Calculated properties

[vdW-DF-cx] D0a NbNi3, ε_biax = +2.4% in the (010) plane: cell volume per atom = 12.4 Å^3/atom; vs measured: unstrained NbNi3 (Pmmn): volume = 12.44 Å³/atom (diffraction)